{"formula": "LiMgPdSn-type VFeCoSi", "lab value": "VFeCoSi (alloy, Fm-3m): saturation moment per atom 0.525 μB (film, 10 K, saturation magnetisation)", "xc": "DFT-r2SCAN", "total magnetic moment per atom [μ_B/atom]": 0.49}